Simulation summary

PBEsol predicts that orthorhombic intermetallic LaPd₄Pt [No. 65] has a density of states within about 0.2 eV of the Fermi level of 0.727 states/eV per atom, a shear modulus (Hill average) of 61.06 GPa, a Young's modulus (Hill average) of 162.6 GPa, a Drude plasma energy (mean over directions) of 4.429 eV, a resistivity times mean free path, ρλ (mean over directions) of 11.10 10⁻¹⁶ Ω m² and a Poisson's ratio (Hill average) of 0.331.
r2SCAN+rVV10 predicts that D022 TaNi₃ [No. 139] has a density of states within about 0.2 eV of the Fermi level of 0.361 states/eV per atom and a mean Fermi velocity of 4.553 10⁵ m/s.
LDA predicts that FeAl [Imma] (+2% biaxial strain in the (001) plane) has a density of states within about 0.2 eV of the Fermi level of 0.859 states/eV per atom, a mean Fermi velocity of 2.815 10⁵ m/s, a spin polarisation near the Fermi level of -45.31 % and a largest spin moment on one atom of 1.865 μB. As measured, unstrained FeAl (Pm-3m) has an ordered moment of 0 μB (for Fe).
GW (G0W0@PBE) gives cubic perovskite CsHgF₃ [No. 221] (biaxially strained by -1.2% in the (111) plane) a computed band gap of 2.41 eV.
CAM-B3LYP predicts that monoclinic KNa₂TlBrCl₃ [No. 6] (biaxially strained by -1.5% in the (001) plane) has a computed smallest direct gap of 7.401 eV, an energy relative to the unstrained cell of 1.277 meV/atom and a mean in-plane stress, positive in tension of -0.484 GPa.
PBEsol gives orthorhombic Ca₄Ru₃IrGa₂Si₂ [No. 42] an energy of formation of -0.56 eV per atom.
r2SCAN0 gives monoclinic Sc₅AlN₆ (scandium aluminum nitride) [No. 10] a volume of 10.8 Å³ per atom.
r2SCAN predicts that monoclinic KNa₂POS₃ [No. 8] (at 1 GPa) has a static permittivity of 6.8.
r2SCAN predicts that monoclinic Mo₂Ru₂CN [No. 6] has an electron-phonon coupling constant λ of 0.492 and an electrons' mean free path at 300 K of 4.251 nm.
B3PW91 gives monoclinic PbMgSSe [No. 12] a computed band gap of 2.71 eV.
TPSS gives W2IrPt [P4/mmm] a density of states within about 0.2 eV of the Fermi level of 0.507 states/eV per atom and a mean Fermi velocity of 5.432 10⁵ m/s.
PBEsol predicts that hexagonal NaBC [No. 194] (biaxially strained by -1.5% in the (0001) plane) has a lowest optical phonon at the zone centre (negative if imaginary) of 156.5 cm⁻¹.